Computed values

DFT-PBEsol predicts that a neutral Ni-on-As antisite in pyrite-type NiAs2 [Pa-3] (24-atom cell, As-rich) (remark: doubtful: it includes the strain energy of another functional's geometry) has an E_form of 2.65 eV. DFT-PBEsol predicts that a neutral aluminum monovacancy (VAl) in α-alumina (O-rich environment, 40 atoms per supercell) has an E_form of 4.40 eV. MACE-MPA-0 (machine-learned potential) predicts that LuSc2N3 [P-3m1] (remark: without LO-TO splitting) has a maximum zone-center phonon frequency (no LO-TO splitting) of 656 cm⁻¹. PBE+D3(BJ) gives CdZnCl4 (cadmium zinc chloride) [C2/m] a VRH shear modulus G of 11.23 GPa and a polycrystalline Young's modulus (Hill) of 29.02 GPa. When Ta2O5 (Pmmm) is measured, the volume is 12.73 Å³/atom (diffraction). PET-OMAD-S (machine-learned potential) gives tantalum pentoxide (Ta2O5) [Pmmn] (remark: doubtful) a V/N of 13.8 Å³ per atom. DFT-PBEsol predicts that a neutral Ti vacancy (site 2 of 3) in ZrTi3O8 [Cm] (36-atom cell) has a net spin magnetic moment per cell of 4 Bohr magnetons and a highest spin moment of any atom of 0.548 Bohr magnetons. DFT-PBEsol gives In substituting for Si in GeSiO4 [C2221] (1 in 4) an a-axis lattice constant of 7.299 Å, a cell parameter along the b axis of 7.145 Å, a c-axis lattice parameter of 7.179 Å, an average of the 4 shortest interatomic distances from the doping site of 2.027 Å and a ΔV_atom/V_atom of 6.970 %. PBE+D3 gives a substitutional chlorine impurity at the sulfur site (ClS) in Ga2In2SSe3 [P3m1] (1 out of 4) (remark: doubtful: the moment doesn't fit the electron count, so bands are partly filled on this k-mesh) a calculated maximum bandgap in the neighbourhood of the Fermi energy of 0.268 eV and a calculated energy gap between occupied and unoccupied states of 0.000 eV.